First-principles data

ordered InP0.6As0.4 (R-3m, rhombohedral) by HSE06 -> calculated electronic band gap 0.00 eV; vs lab value: InP0.6As0.4 (alloy, F-43m): band gap = 0.93 eV (film, 4 K, photoluminescence)
Fe11Si5 (Pm-3m, cubic), substitutional Sb on the Si site (Sb_Si) (site 2 of 3), dopant: Sb, 10% by mTASK -> D(E) averaged from about 0.4 eV below to about 0.4 eV above EF 0.602 states/eV per atom, spin polarisation in the vicinity of the Fermi level -51.24 %, total spin magnetic moment of the cell 50.04 Bohr magnetons, highest spin moment of any atom 2.754 Bohr magnetons
CaSeO3 (calcium selenite) (P21/c, monoclinic), substitutional H on the O site (H_O) (site 2 of 3), 1 of 24 replaced by PBEsol -> energy of substitution 4.35 eV
(110) Co3Ti4W surface (P4/mmm, tetragonal), 10.7 Å thin film by BEEF-vdW -> work function Φ 4.39 eV
GeIr2LaSn (Cmme, orthorhombic) by LDA -> D(E) averaged from about 0.4 eV below to about 0.4 eV above EF 0.591 states/eV per atom
(11-20) AgAu2Zn surface (R-3m, rhombohedral), 13.1 Å thin film by r2SCAN -> surface energy 1.02 J/m²
Cs2SiH2F4 (C2/m), (010) surface, 11.8 Å film by r2SCAN -> calculated Eg (direct) 4.901 eV
Mo4SSeTe14W4 (P1, triclinic) by SCAN+rVV10 (remark: doubtful) -> hole effective mass mh* harmonically averaged over directions 2.583 m_e
AsBiMnO5 (P-1, triclinic), substitutional Al on the Mn site (Al_Mn), 1 of 4 replaced by r2SCAN (remark: doubtful: the moment doesn't fit the electron count, so bands are partly filled on this k-mesh) -> total spin magnetic moment of the cell 4.963 Bohr magnetons, highest spin moment of any atom 4.348 Bohr magnetons
Nb3Ru4Cu (I4/mmm), neutral Nb vacancy (8-fold site), 32-atom cell by r2SCAN -> average outward displacement of the defect's nearest neighbors -0.033 Å, largest displacement magnitude among host-lattice atoms 0.155 Å
AgBaBiSSe2 (Cmcm, orthorhombic) by r2SCAN -> ΔEf -1.05 eV/atom
Cu3Sc3Se8Si (P-4, tetragonal) by HSE06 -> calculated electronic band gap 2.27 eV